DFT results

Within DFT-PBEsol, Fe₂Co₃ (P3m1) (-1% uniaxial strain along [0001]) is found to have a mean atomic volume of 10.7 Å³/atom.
Within HSE06+D3, tetragonal BiOBr (P4/nmm) (-4.5% biaxial strain in the (001) plane) is found to have a mean atomic volume of 20.8 Å³/atom. When unstrained BiOBr (P4/nmm) is measured, the volume is 20.64 Å³/atom (diffraction).
Zr₃Ir₂Cu (Cmmm) (-1.5% uniaxial strain along [001]) was studied in PET-OMAD-S (machine-learned potential), where its mean atomic volume equals 17.2 Å³/atom.
Lu₃Rh₂Pt (P4/mmm) was studied in WC, where its mean atomic volume equals 18.6 Å³/atom.
Within DFT-r2SCAN, Pt3Cu2 (R-3m) is found to have a mean atomic volume of 14.0 Å³/atom.
C54 TiGe₂ (Fddd) (+3% uniaxial strain along [100]) was studied in DFT-HSE06, where its mean atomic volume equals 16.0 Å³/atom. When unstrained TiGe2 (Fddd) is measured, the volume is 15.97 Å³/atom (diffraction).
Pt₇Ni₃ (C2/m) (spins ferromagnetic) was studied in DFT-PBEsol, where its mean atomic volume equals 13.8 Å³/atom.
Within PET-OMAD-S (machine-learned potential), NiAs-type NbS is found to have a mean atomic volume of 15.1 Å³/atom. As measured, NbS (P63/mmc) has a volume of 15.42 Å³/atom (diffraction).
Within DFT-PBEsol, La₂SiO₅ (C2/c) (-1.5% biaxial strain in the (001) plane) is found to have a mean atomic volume of 15.8 Å³/atom.
Ir₂AgZn₅ (I4/mmm) (+1% uniaxial strain along [100]) was studied in DFT-PBEsol, where its mean atomic volume equals 13.8 Å³/atom.
TiZrCN (R3m) was studied in DFT-PBEsol, where its mean atomic volume equals 10.9 Å³/atom.
Within DFT-PBEsol, SnSi₂ (I4/mmm) is found to have a mean atomic volume of 18.9 Å³/atom.
SrCdCr₂O₈ (I4̄m2) was studied in PET-OMAD-S (machine-learned potential), where its mean atomic volume equals 14.0 Å³/atom.
Sb₄Te₃ (R3̄m) was studied in r2SCAN+D3(BJ), where its mean atomic volume equals 32.1 Å³/atom. As measured, it has a volume of 31.50 Å³/atom (293 K, diffraction).
Within r2SCAN+D3(BJ), body-centered cubic Ar is found to have a mean atomic volume of 38.1 Å³/atom.
CaLa₃Pt₂Si₂ (P1) was studied in DFT-PBEsol, where its mean atomic volume equals 24.5 Å³/atom.
Within DFT-PBEsol, CoPtNi₂ (I4̄m2) is found to have a mean atomic volume of 11.7 Å³/atom.
Ce₂Se₂BrCl (P4̄m2) (-1% uniaxial strain along [001]) was studied in PET-OMat-S (machine-learned potential), where its mean atomic volume equals 26.0 Å³/atom.
Within DFT-PBEsol, Hf₂Cu₆C (Fm3̄m) is found to have a mean atomic volume of 12.9 Å³/atom.
Within DFT-PBEsol, NbCrF6 (P4/mmm) (remark: doubtful) is found to have a mean atomic volume of 16.1 Å³/atom. Experimentally, NbCrF6 (I4/mmm) has a volume of 16.22 Å³/atom (293 K, diffraction).
Y₂TiAg₆ (P6/mmm) was studied in DFT-PBEsol, where its mean atomic volume equals 19.1 Å³/atom.
TaRuFeIn (F4̄3m) was studied in PET-OMat-S (machine-learned potential), where its mean atomic volume equals 15.4 Å³/atom.
Nb₂Cr₃Ru (R3̄m) was studied in DFT-PBEsol, where its mean atomic volume equals 13.9 Å³/atom.
PbHgSeTe (P2/m) was studied in DFT-r2SCAN, where its mean atomic volume equals 29.4 Å³/atom.